First-principles data

According to rev-vdW-DF2, GaInSSe [P3m1] (-1.5% biaxial strain in the (0001) plane) has a theoretical band gap of 0.56 eV.
According to r²SCAN, CdSSe$_{3}$Te$_{2}$Zn$_{5}$ [Cm] has a theoretical band gap of 1.51 eV.
At the r2SCANh level, AuLiScTl [F$\bar{4}$3m] shows a theoretical band gap of 0.55 eV.
According to SCAN, O$_{3}$SrZr [R3c] has a theoretical band gap of 4.27 eV.
According to B3LYP+SOC, F$_{6}$HgPd [R$\bar{3}$] has a theoretical band gap of 3.80 eV.
At the HSE level, Ga3NPSb [P3m1] (at 8 GPa) shows a theoretical band gap of 0.00 eV.
At the HISS level, monteponite (CdO) (+2.4% biaxial strain in the (001) plane) (remark: doubtful) shows a theoretical band gap of 1.70 eV. When unstrained CdO (Fm-3m) is measured, the optical gap is 2.5 eV (direct).
At the vdW-DF-cx level, ordered Sc$_{0.25}$Al$_{0.75}$N [Amm2] shows a theoretical band gap of 2.80 eV.
According to vdW-DF3-opt1, HgCdC4N4S4 [I-4] has a theoretical band gap of 2.29 eV. Experiment gives HgCdC4N4S4 (I-4) a band gap of 3.27 eV.
At the ωB97X level, Au$_{4}$CsP$_{2}$Rb [I$\bar{4}$m2] shows a theoretical band gap of 5.19 eV.
At the HSE level, AgBa$_{2}$Cu [R3m] (-3% biaxial strain in the (11-20) plane) shows a theoretical band gap of 0.00 eV.
At the HSE12s level, Ti2FeIr2PdAl2 [P-4m2] shows a theoretical band gap of 0.00 eV.